DFT results

Formula, Space group, System, Functional, Remark, Result, observed
Ca10MgCd, #139, -, PET-OMat-S (machine-learned potential), -, isotropic shear modulus μ (Hill approximation) 9.90 GPa; E_Hill 25.25 GPa; largest normal-mode wavenumber at the simulation cell's Brillouin-zone center 194.4 cm-1; mixing enthalpy with respect to P4/mmm Ca5Mg and P4/mmm Ca5Cd -0.470 meV atom⁻¹; VRH Poisson's ratio 0.275; aggregate compressional wave velocity V_P 4.042 km/s, -
Ta2NbN3, #190, -, r²SCAN, -, density of states within about 0.4 eV of the Fermi energy 0.116 states/eV per atom, -
ZnBiS2I, C2/m, -, GGA-PBEsol, doubtful, orientationally averaged effective hole mass (harmonic average) 0.675 m_0, -
MnZnCl2, #12, -, GGA-PBEsol, doubtful, cell length c 9.270 Å, -
Ra3SrSe4, #65, at the lattice parameters of Ra3SrS4, r²SCAN, -, static dielectric constant κ 10.8, -
Zr2MoPd, P4/mmm, -, PET-MAD-S 1.6 (machine-learned potential), -, isotropic shear modulus μ (Hill approximation) 39.04 GPa; E_Hill 105.6 GPa; elastic stiffness coefficient c11 173.0 GPa; elastic stiffness coefficient c12 107.2 GPa; elastic stiffness coefficient c13 82.51 GPa; elastic stiffness coefficient c33 187.2 GPa, -
PtAu2, #12, [100] axis strained uniaxially by -1.2%, AM05, -, density of states within about 0.2 eV of the Fermi energy 0.558 states/eV per atom, -
half-Heusler LiAlGe, -, -, MS2, -, volume per atom 17.8 Å^3/atom, "volume = 17.81 Å³/atom (293 K, diffraction)"
Ti4NbCo, #123, shear strain of +2.25% between the [001] and [100] directions, HSEsol, -, density of states within about 0.2 eV of the Fermi energy 0.771 states/eV per atom; spin polarisation in the vicinity of the Fermi level 0.75 %; maximum local spin moment 1.531 Bohr magnetons; ΔE vs. the undeformed cell 1.667 meV atom⁻¹; shear stress 1.541 GPa, -
CsPdI3, #12, -, LDA, doubtful, average electron effective mass 9.28 m_0, -
CoAgSn4, #123, -, TPSS, doubtful: it includes the strain energy of another functional's geometry, heat of formation -0.01 eV/atom, -
Mg3HgO4, #156, -, GGA-PBEsol, doubtful: two programs disagree under PBEsol, Debye temperature from elastic constants 331.0 K, -